- SnClI (#62): LDA (VWN) mean electron effective mass 0.43 electron masses
- hexagonal ZrO (P-62m), at 5 GPa: r2SCAN meta-GGA volume 12.6 Å³ per atom [experiment: ZrO (Fm-3m) at ambient pressure: volume 12.33 Å³/atom (diffraction)]
- Ti2Co (#139), uniaxial strain ∥ [110]: +2.4%: LDA (VWN) net magnetic moment 0.00 μB per atom
- Ba2IrN6 (#225): MACE-MPA-0 (machine-learned potential) formation energy 1.03 eV per atom